Computed values

tantalum vanadium selenide TaVSe5 (No. 6) / PBE (remark: doubtful) / hole eff. mass (directional harmonic avg.): 2.451 m0
Cs5Cl4I (No. 123) / PBE / volume per atom: 46.0 Å3/atom
Ru4GeSi3 (No. 146) / r2SCAN / volume per atom: 13.3 Å3/atom
sodium cadmium selenide Na2CdSe2 (No. 72) / PBEsol / hole eff. mass (directional harmonic avg.): 0.425 m0 / Voigt–Reuss–Hill shear modulus: 9.55 GPa / Young's modulus (Voigt–Reuss–Hill average): 25.38 GPa / polycrystalline Poisson's ratio ν (Hill average): 0.328 / polycrystalline P-wave velocity: 3.027 km/s
hafnium zirconium oxide Hf3ZrO8 (No. 25), -1.6% biaxial strain parallel to (100) / HSE06@PBE / theoretical minimum direct energy gap: 6.437 eV
Ca2InNiO5 (Ima2) / PBE+U / formation energy: -2.27 eV per atom
hafnium titanium niobium silicide Hf2TiNbSi4 (No. 47) / MACE-MPA-0 (machine-learned potential) / lowest zone-center optical phonon frequency (negative if imaginary): -110.1 cm^-1
cesium manganese iodide CsMnI3 (No. 194), biaxially strained by +3% in the (0001) plane, cell otherwise fixed / LDA / magnetization M: 0.00 μB per atom
cobalt palladium nickel germanide CoPdNi2Ge4 (No. 6) / PBE / DOS within ~0.2 eV of E_F: 0.335 states/eV per atom
cubic CdTe / PET-OMAD-S (machine-learned potential) / volume per atom: 34.3 Å3/atom [experimental value: volume 34.01 Å³/atom (diffraction)]
VAlAs2I2 (No. 8), -4.5% [010] uniaxial strain, lateral dimensions fixed / PBE+D3(BJ) / DOS within ~0.2 eV of E_F: 0.435 states/eV per atom / spin polarization near E_F: 7.89 % / max. atomic spin moment m_s: 0.723 μ_B / strain energy: 14.54 meV per atom / applied uniaxial stress (σ > 0 for tension): -3.700 GPa
Cd3S3O10 (P21), on the lattice of Cd3Se3O10 / HSE06@PBE / theoretical minimum direct energy gap: 4.607 eV
Y2ScInN4 (R3m), -4.5% biaxial strain in the (0001) plane, other dimensions held / PBE / nearest-neighbor distance averaged over all atoms: 2.289 Å / minimum first-shell distance around In: 2.294 Å / longest In–X distance (X = first-shell neighbor): 2.316 Å
InGaAsBi (No. 25) / PBEsol (remark: without LO-TO splitting) / highest-frequency Γ mode without LO–TO splitting: 209 cm^-1
titanium molybdenum nitride TiMoN2 (No. 123) / PET-OMAD-S (machine-learned potential) / volume per atom: 9.6 Å3/atom
magnesium zinc oxide MgZnO2 (No. 166), -1% biaxial strain parallel to (0001) / rigid-ion Morse (force field) / lowest zone-center optical phonon frequency (negative if imaginary): 203.3 cm^-1
titanium aluminum arsenide TiAlAs2 (No. 115) / BLYP (remark: doubtful: it includes the strain energy of another functional's geometry) / formation energy: -0.50 eV per atom
lutetium lanthanum telluride LuLaTe6, 2D sheet / r2SCAN (remark: doubtful) / DOS within ~0.2 eV of E_F: 0.209 states/eV per atom
WNbS2Te2, 2D sheet, in-plane ε_xx = ε_yy = -0.5% / r2SCAN (remark: doubtful) / vacuum work function: 4.90 eV
cobalt bromide CoBr2, 2D sheet / HSE06 / max. atomic spin moment m_s: 2.625 μ_B
CoFeNi6 intermetallic (No. 225) / MEAM (force field) / volume per atom: 11.1 Å3/atom
alpha-AlH3 / LDA / bulk elastic modulus: 40 GPa [experimental value: bulk modulus 47.9 GPa (298 K, DAC XRD compression)]
copper manganese platinum sulfide Cu2MnPtS4 (No. 121) / PBEsol / DOS within ~0.2 eV of E_F: 0.615 states/eV per atom / spin polarization near E_F: 16.63 % / max. atomic spin moment m_s: 2.021 μ_B
hexagonal MoTe2, -2% uniaxial deformation along [11-20] / rev-vdW-DF2 / lowest zone-center optical phonon frequency (negative if imaginary): 24.12 cm^-1